Computed values

Formula & Symmetry & System & Method & Remark & Result & experiment \\
\hline
SrMg₂Au(110) slab & No. 63 & 16.4 Å thick film & r2SCAN+SOC & - & surface energy 0.83 J/m2 & - \\
RbMgSb(100) slab & No. 129 & 7.3 Å thick film & DFT (LDA) & - & electron affinity 3.16 eV & - \\
NiAgSe3 & C2/m & (010) surface, 17.3 Å film & hybrid DFT (HSE06) & - & density of states within about 0.2 eV of the Fermi level 0.295 states/eV per atom & - \\
ordered W₀.₅Mo₀.₅Se₂ & No. 160 & As_Se defect (site 4 of 4), on 1 of 16 sublattice sites & hybrid DFT (HSE06) & - & computed widest gap near the Fermi level 0.889 eV; computed gap between filled and empty levels 0.000 eV & W0.5Mo0.5Se2 (monolayer, P63/mmc): optical gap 1.57 eV (monolayer, 300 K, photoluminescence) \\
IrNi5 & C2/m & - & MACE-MPA-0 (machine-learned potential) & - & formation energy 0.01 eV/atom & - \\
Fe₅Pt₂PdNi₂ & No. 123 & - & DFT-PBEsol & without LO-TO splitting & highest zone-center phonon frequency 280 cm-1 & - \\
Nb2WCo9 & R3m & neutral Nb vacancy (site 2 of 2), 36-atom cell, from the pure elements & r2SCAN+rVV10 & doubtful: it includes the strain energy of another functional's geometry & formation energy 2.47 eV & - \\
Bi4Sb2S2Te7 & P1 & - & rVV10 & - & lattice constant a 4.357 Å; lattice constant b 11.33 Å; lattice constant c 11.57 Å & - \\